Calculated properties

Crystal	Functional	Volume [Å³/atom]	experiment
nitratine (nitrate of soda)	PBEsol	12.4	volume = 12.50 Å³/atom (diffraction)